How well do first-principles methods describe C5H8IN3 (P21/c)?

Volume
- calculated, r2SCAN+rVV10: 11.06 Å³/atom
- expt.: 11.41 Å³/atom (100 K, diffraction)